Calculated properties

Task: estimate the r²SCAN result for CeY2Nb3O12 (C2/c, no. 15) (remark: the magnetic order is undecided).
Answer: site magnetic moment (max.) 0.93 Bohr magnetons, spontaneous magnetization 0.05 T and energetic preference for ferromagnetism over the lowest-lying alternative ordering 0.0 meV per magnetic atom

Task: estimate the r²SCAN+D4 result for Sc6TaTe7I7 (P-3) (remark: the magnetic order is undecided).
Answer: site magnetic moment (max.) 1.09 Bohr magnetons and spontaneous magnetization 0.00 T

Q: What does r²SCAN give for Cr2B9P13 (Amm2, no. 38)?
A: The site magnetic moment (max.) is 1.88 Bohr magnetons, the spontaneous magnetization is 0.00 T and the energetic preference for ferromagnetism over the lowest-lying alternative ordering is -79 meV per magnetic atom.

Task: estimate the r²SCAN result for Co2TaAl (P63/mmc, no. 194).
Answer: site magnetic moment (max.) 1.20 Bohr magnetons, spontaneous magnetization 0.00 T, absolute value of the spin polarization at EF 0.00 % and energetic preference for ferromagnetism over the lowest-lying alternative ordering -64 meV per magnetic atom
Experimentally, Co2TaAl (Fm-3m) has an ordered moment of 0.75 μB (for Co) and a saturation moment per atom of 0.375 μB.

Task: estimate the r²SCAN result for YMnFeO4 (C2/m, no. 12).
Answer: site magnetic moment (max.) 3.75 Bohr magnetons, spontaneous magnetization 0.00 T and energetic preference for ferromagnetism over the lowest-lying alternative ordering -198.6 meV per magnetic atom

Task: estimate the r²SCAN result for Sr4Ni3O10 (I4/mmm, no. 139).
Answer: site magnetic moment (max.) 0.61 Bohr magnetons, spontaneous magnetization 0.00 T, absolute value of the spin polarization at EF 100 % and energetic preference for ferromagnetism over the lowest-lying alternative ordering 18 meV per magnetic atom

Task: estimate the r²SCAN result for Lu3Y4Pd4 (I4/mmm).
Answer: site magnetic moment (max.) 0.11 Bohr magnetons, spontaneous magnetization 0.00 T, absolute value of the spin polarization at EF 0.00 % and energetic preference for ferromagnetism over the lowest-lying alternative ordering -54 meV per magnetic atom

Task: estimate the r²SCAN result for Ti11VSi6 (P-31m, no. 162) (remark: the magnetic order is undecided).
Answer: site magnetic moment (max.) 0.79 Bohr magnetons, spontaneous magnetization 0.03 T, absolute value of the spin polarization at EF 15 % and energetic preference for ferromagnetism over the lowest-lying alternative ordering 2 meV per magnetic atom

Q: What does r²SCAN give for Sc9Co4Ga2Si (P4/mmm, no. 123) (remark: the magnetic order is undecided)?
A: The site magnetic moment (max.) is 1.42 Bohr magnetons, the spontaneous magnetization is 0.00 T, the absolute value of the spin polarization at EF is 0.00 % and the energetic preference for ferromagnetism over the lowest-lying alternative ordering is -2 meV per magnetic atom.

Q: What does r²SCAN give for Nb4O5 (P42/nmc)?
A: The site magnetic moment (max.) is 0.17 Bohr magnetons, the spontaneous magnetization is 0.00 T and the energetic preference for ferromagnetism over the lowest-lying alternative ordering is -13.5 meV per magnetic atom.

Q: What does r²SCAN+rVV10 give for V2Se9 (C2/c, no. 15)?
A: The site magnetic moment (max.) is 1.03 Bohr magnetons, the spontaneous magnetization is 0.00 T and the energetic preference for ferromagnetism over the lowest-lying alternative ordering is -135 meV per magnetic atom.

Task: estimate the HSE result for Mg7Ni4V4O17 (P-1, no. 2).
Answer: site magnetic moment (max.) 1.70 Bohr magnetons and energetic preference for ferromagnetism over the lowest-lying alternative ordering -20.1 meV per magnetic atom

Q: What does r²SCAN+U+rVV10 give for CoHPO3·H2O (Ama2)?
A: The site magnetic moment (max.) is 2.62 Bohr magnetons, the spontaneous magnetization is 0.00 T and the energetic preference for ferromagnetism over the lowest-lying alternative ordering is -4 meV per magnetic atom.

Q: What does r²SCAN give for Ti4Au2Al3 (I4/mmm, no. 139) (remark: the magnetic order is undecided)?
A: The site magnetic moment (max.) is 0.67 Bohr magnetons, the spontaneous magnetization is 0.00 T, the absolute value of the spin polarization at EF is 0.00 % and the energetic preference for ferromagnetism over the lowest-lying alternative ordering is -1 meV per magnetic atom.

Task: estimate the r²SCAN result for CoIr14Ga15Al (R3m, no. 160) (remark: the magnetic order is undecided).
Answer: site magnetic moment (max.) 0.52 Bohr magnetons, spontaneous magnetization 0.00 T, absolute value of the spin polarization at EF 0.00 % and energetic preference for ferromagnetism over the lowest-lying alternative ordering -2 meV per magnetic atom

Task: estimate the r²SCAN+U result for CrTiTaO6 (Pc, no. 7) (remark: the magnetic order is undecided).
Answer: site magnetic moment (max.) 2.43 Bohr magnetons, spontaneous magnetization 0.37 T and energetic preference for ferromagnetism over the lowest-lying alternative ordering -1 meV per magnetic atom